Simulation summary

With hybrid DFT (HSE06), we obtain for Bi1 F1 O1 [Pbcm, #57] a calculated VBM–CBM gap of 4.41 eV. Experimentally, Bi1 F1 O1 (P4/nmm) has a band gap of 3.64 eV (optical gap).

With DFT (r2SCAN), we obtain for defect chalcopyrite HgAl2Te4 a lattice thermal conductivity along the a axis at 300 K from the Boltzmann transport equation with r2SCAN of 1.88 W/(m·K), a κL along b at 300 K (r2SCAN, phonon BTE) of 1.88 W/(m·K), a c-axis lattice thermal conductivity at 300 K from the Boltzmann transport equation with r2SCAN of 1.82 W/(m·K), a phonon mean free path at 50% cumulative lattice thermal conductivity at 300 K (BTE, r2SCAN) of 91.8 nm, a mean κ_lat at 300 K with no phonon–isotope scattering (r2SCAN phonon BTE) of 1.87 W/(m·K) and a relative weight of four-phonon processes in the scattering of heat-conducting phonons at 300 K (r2SCAN Boltzmann transport) of 13.0 %.

With DFT (r2SCAN), we obtain for PtTe5 [P2/m] a formation enthalpy of -0.17 eV per atom.

Calculations on Hf2 In1 Nb1 [Cmcm, #63] with DFT (r2SCAN) yield a calculated VBM–CBM gap of 0.00 eV.

With Boltzmann equation in r2SCAN+U, we obtain for F4 Fe1 Zn1 [Cmmm, #65] a wave-like tunneling fraction of the lattice thermal conductivity at 300 K from the Boltzmann transport equation with r2SCAN+U of 5.69 % and a mean relative phonon linewidth at 300 K (BTE, r2SCAN+U) of 3.44 %.

With DFT (r2SCAN), we obtain for kesterite-type Cu2ZnGeSe4 a formation enthalpy of -0.44 eV per atom.

Calculations on Bi1 In1 Sn3 [P21/m, #11] with r2SCAN+rVV10 yield a V/N of 28.8 Å^3/atom.

Calculations on Fe1 Mn2 O6 W1 [P1, #1] with r2SCAN+U yield a formation enthalpy of -2.01 eV per atom.

With Boltzmann equation in r2SCAN, with Mg's mass set to 65.4, we obtain for orthorhombic MgGeN2 [Pna21, #33] (temperature: 300, mass of: Mg, mass: 65.4) a relative coherence contribution to the lattice thermal conductivity at 300 K (BTE, r2SCAN, one element's mass changed) of 0.00 %, a 4-phonon to total scattering rate ratio τ_4ph⁻¹/τ_tot⁻¹ for heat-carrying modes with one element's mass rescaled (phonon BTE, r2SCAN, 300 K) of 3.0 %, a phonon mean free path at 50% cumulative lattice thermal conductivity at 300 K (BTE, r2SCAN, one element's mass changed) of 327.3 nm, a lattice thermal conductivity along the a axis at 300 K from the Boltzmann transport equation in r2SCAN with the atomic mass of one element changed of 54.26 W/(m·K), a b-axis lattice thermal conductivity at 300 K (BTE, r2SCAN) with the atomic mass of one element changed of 56.06 W/(m·K) and a κL along c at 300 K (r2SCAN BTE, mass of one atomic species changed) of 57.71 W/(m·K).

Calculations on Al2 C1 N1 O1 Sc1 [R-3m, #166] with DFT (r2SCAN) yield a formation enthalpy of -1.81 eV per atom.

Calculations on In1 Na1 O8 W2 [P2/c, #13] with DFT (r2SCAN) yield a lattice thermal conductivity along the a axis at 300 K from the Boltzmann transport equation with r2SCAN of 1.83 W/(m·K), a κL along b at 300 K (r2SCAN, phonon BTE) of 2.68 W/(m·K), a c-axis lattice thermal conductivity at 300 K from the Boltzmann transport equation with r2SCAN of 5.45 W/(m·K), a phonon mean free path at 50% cumulative lattice thermal conductivity at 300 K (BTE, r2SCAN) of 18.6 nm, a mean κ_lat at 300 K with no phonon–isotope scattering (r2SCAN phonon BTE) of 3.33 W/(m·K) and a relative weight of four-phonon processes in the scattering of heat-conducting phonons at 300 K (r2SCAN Boltzmann transport) of 4.6 %.

With r2SCAN+U, we obtain for Cl2 Cu2 O6 Se2 Sr1 [P21, #4] a formation enthalpy of -1.36 eV per atom.

With DFT (r2SCAN), we obtain for C3 Hf8 N2 [R-3m, #166] a density ρ of 12.93 g/cm³, an energy relative to competing phases of -1 meV atom⁻¹, a cohesion energy of 7.57 eV per atom and a density of states at the Fermi level of 0.37 per eV per atom.

Calculations on As2 O7 Tl4 [P-3m1, #164] with r2SCAN+rVV10 yield a V/N of 17.5 Å^3/atom.

Calculations on GaSn2Sb [I-42d] with Boltzmann equation in r2SCAN+rVV10 (remark: without scattering by electrons; metallic, and in good metals electrons carry most of the heat; the lattice part leaves out scattering by electrons, so may be too high) yield a ratio of maximum to minimum directional lattice thermal conductivity at 300 K from the Boltzmann transport equation with the r2SCAN functional of 1.08, a smallest eigenvalue of the κL tensor at 300 K (r2SCAN-BTE) of 11.63 W/(m·K) and a direction-averaged lattice thermal conductivity κL at 300 K from dispersion-corrected r2SCAN of 12.3 W/(m·K).

With DFT (r2SCAN), we obtain for Be1 Cu2 Ge1 Se4 [I-4, #82] an ε_inf of 10.40, a min. optical phonon freq. of 69 cm-1, a highest zone-centre phonon wavenumber with the longitudinal-optical (LO) correction of 480 cm-1, a maximum principal refractive index n_max of 3.24 and a mean Born effective charge Z* of germanium of 2.72 e.

With Boltzmann equation in r2SCAN+U, we obtain for As1 Ni1 O3 [P-1, #2] (temperature: 300) (remark: without scattering by spins) an average lattice thermal conductivity at 300 K from the Boltzmann transport equation with r2SCAN+U of 6.06 W/(m·K), a lattice thermal conductivity along the least conductive direction at 300 K (BTE, r2SCAN+U) of 3.88 W/(m·K) and a ratio of maximum to minimum directional lattice thermal conductivity at 300 K from the Boltzmann transport equation with r2SCAN+U of 2.10.

With hybrid DFT (HSE06), we obtain for Mg2ZnS3 [Cc] a κL along the highest-κL direction (BTE, HSE06, 300 K) of 13.94 W/(m·K).

Calculations on Ba2 Pd1 Sn3 [P6/mmm, #191] with DFT (r2SCAN) yield a shear modulus μ of 25 GPa and a Young's modulus of 64 GPa.

Calculations on moganite (SiO2) (element: O) with r2SCAN, harmonic yield an RMS displacement of O along one axis at 298 K (r2SCAN) of 0.106 Å.

Calculations on O4 Si1 V2 [Fd-3m, #227] with r2SCAN+U with independent particles and r2SCAN+U's gap, at 589 nm yield an optical birefringence at λ = 589 nm (provided ħω is below the direct bandgap) of 0.058 and a n at 589 nm (for ħω < direct Eg) of 2.25.

Calculations on CeZr2Pb [Cmcm] with DFT (r2SCAN) yield a bulk modulus B0 of 64 GPa.

With r2SCAN with the gap of HSE06, with independent particles, we obtain for NiGaAlO4 [Imma] (gap: HSE06, wavelength: 279, period: 113, width: 34, height: 169) a real part of the film's complex refractive index at 279 nm of 2.14 and an extinction coefficient κ of the film at a wavelength of 279 nm of 0.02.

With DFT (r2SCAN), we obtain for Hg1 Pt4 Sc5 [R-3m, #166] a bulk modulus B0 of 135 GPa.